DFT results

| compound | symmetry | case | theory | remark | result | lab value |
|---|---|---|---|---|---|---|
| RhGaS | Pmn21 | -2% uniaxial deformation along [010] | PET-MAD-S 1.6 (machine-learned potential) | without LO-TO splitting | ω_max(Γ) 382 cm^-1 | - |
| ordered SnP0.5As0.5 | R3m | - | DFT-HSE06 | - | calculated minimum vertical band gap 1.752 eV | - |
| Au3Ag2 | C2/m | (001) biaxial strain, ε = +2.4% | DFT-r2SCAN | - | cell length a 9.860 Å; lattice parameter b 2.981 Å; length of lattice vector c 7.093 Å; density ρ 15.18 g/cm3; average nearest-neighbor distance ⟨dNN⟩ 2.867 Å; shortest Ag–X distance (X in the first shell) 2.882 Å | - |
| TaVIr2O8 | Immm | (001) biaxial strain, ε = +1% | HISS | - | net magnetization 0.00 μ_B/atom | - |
| ordered Cs0.5Rb2.5AuBr2 | C2/m | - | r2SCAN+D4 | - | calculated minimum vertical band gap 3.522 eV | - |
| AlPdAu6 | I4/mmm | in the unit cell of MgPdAu6 | DFT-PBEsol | without LO-TO splitting | ω_max(Γ) 210 cm^-1 | - |
| MgPdZn2 | P4/mmm | - | SevenNet-0 (machine-learned potential) | - | elastic stiffness constant C44 23.98 GPa; Poisson's ratio (Voigt–Reuss–Hill average) 0.414 | - |
| YVN2 | R-3m | - | PBEsol+DMFT | - | calculated band gap 0.00 eV | - |
| ordered KSrAs0.5P0.5 | P-4m2 | in the unit cell of K2Ba2AsP | HSEsol+SOC | - | calculated band gap 1.42 eV | - |
| Mn2AlB2 MAB phase | - | +1% uniaxial deformation along [100] | DFT-HSE06 | - | electronic density of states near the Fermi level (within about 0.2 eV) 0.102 states/eV per atom; near-EF spin polarization 97.93 %; maximum local spin moment 0.625 μ_B; energy relative to the unstrained structure 1.254 meV per atom; uniaxial tensile stress (negative in compression) 4.537 GPa | unstrained Mn2AlB2 (Cmmm): ordered moment 0.71 μB (for Mn, 1.6 K, neutron powder diffraction) |
| Ga2AlP3 | I-4m2 | at 3 GPa | DFT-r2SCAN | - | calculated band gap 1.84 eV | - |
| ScTlGeF6 | P312 | - | PET-MAD-S 1.6 (machine-learned potential) | - | lowest optical-branch frequency at the BZ center (negative for an imaginary mode) -119.4 cm^-1 | - |
| TiSnPtS6 | R3 | pressurized to 4 GPa | rVV10 | - | lowest optical-branch frequency at the BZ center (negative for an imaginary mode) -58.48 cm^-1 | - |
| Mg2ZnO3 | I4/mmm | at 16 GPa | DFT-PBEsol | - | lowest optical-branch frequency at the BZ center (negative for an imaginary mode) 167.9 cm^-1; mean κ_lat (T = 300 K) 36.38 W/m·K; lattice contribution to the thermal conductivity normal to the c axis at room temperature 41.78 W/m·K; average κL at room temperature (isotopically pure) 38.48 W/m·K | - |
| Nb2Mo2V3CrC4 | I4mm | - | AM05 | doubtful: it includes the strain energy of another functional's geometry | ΔH_mix relative to NbMoCr2C2 (P4mm) and NbMoV2C2 (P4mm) -12.59 meV per atom | - |
| InAl4P3As2 | Imm2 | - | DFT-r2SCAN | doubtful | electron effective mass m* 0.33 m0 | - |